Calculated properties

crystal & method & calculated energy band gap [eV] & experiment \\
\hline
loellingite FeAs$_{2}$ & DFT (PBE) & 0.26 & band gap = 0.2 eV (marcasite, single crystal, electrical resistivity) \\